tetragonal potassium niobate by PBE (remark: without LO-TO splitting) → top zone-centre optical mode 639 1/cm; vs experimental value: KNbO3 (orthorhombic perovskite, Amm2): highest zone-centre phonon = 600 cm⁻¹ (ceramic, 300 K, Raman)
InGaSb2 (P3m1), +2% biaxial strain in the (0001) plane, other dimensions held by PBEsol (remark: without LO-TO splitting) → top zone-centre optical mode 197 1/cm
AlGaMgO<sub>4</sub> (R3m) by PBE (remark: without LO-TO splitting) → top zone-centre optical mode 685 1/cm
Mg3Hf2O7 (Cmc21) by MACE-MPA-0 (machine-learned potential) (remark: without LO-TO splitting) → top zone-centre optical mode 724 1/cm
lead selenide, freestanding sheet by PBEsol (remark: without LO-TO splitting) → top zone-centre optical mode 171 1/cm
SnGe2SiO8 (Pmmm) by MACE-MPA-0 (machine-learned potential) (remark: without LO-TO splitting) → top zone-centre optical mode 849 1/cm
Sc<sub>2</sub>BSi<sub>2</sub> (I4/mmm) by PBE (remark: without LO-TO splitting) → top zone-centre optical mode 916 1/cm
zirconium disilicide (I4/mmm) by r2SCAN (remark: without LO-TO splitting) → top zone-centre optical mode 289 1/cm
HfSn<sub>2</sub>SiO<sub>8</sub> (Cmm2) by SevenNet-l3i5+D3(BJ) (machine-learned potential) (remark: without LO-TO splitting) → top zone-centre optical mode 798 1/cm
rhodium dioxide, freestanding sheet, strained -2% along both in-plane axes by PBE (remark: without LO-TO splitting) → top zone-centre optical mode 551 1/cm
silicon tetrafluoride, freestanding sheet by r2SCAN+SOC (remark: without LO-TO splitting) → top zone-centre optical mode 1118 1/cm
alpha-tin monoxide, (001) plane strained biaxially by +3.6% by PBE+D3(BJ) (remark: without LO-TO splitting) → top zone-centre optical mode 388 1/cm